DFT results

Formula & Symmetry & System & Method & Result & observed \\
\hline
B8 baria & - & - & r2SCAN & cell volume per atom 20.9 Å³ per atom & - \\
tetragonal Ir$_{4}$KO$_{8}$ & I4/m & -1% uniaxial strain along [001] & PBE & a-axis lattice constant 10.12 Å; lattice constant c 3.181 Å; mass per unit volume 9.548 g/cc; mean NN distance 2.079 Å; shortest center-to-vertex distance in the Ir coordination polyhedron 1.972 Å; first-shell Ir bond distance (max.) 2.077 Å & unstrained Ir4KO8 (I4/m): a = 10.049, c = 3.15 Å (110 K, diffraction) \\
orthorhombic barium zinc oxysulfide & Cmcm & +1.2% biaxial strain in the (100) plane & CHGNet 0.3.0 (machine-learned potential) & strain energy E$_{s}$ 1.283 meV atom⁻¹; mean in-plane stress σ$_{∥}$ (positive = tensile) 0.796 GPa & - \\
RuCo4Si10 & C2/m & at 8 GPa & r2SCAN & electronic DOS in a window of about ±0.4 eV centered on the Fermi energy 0.258 states/eV per atom & - \\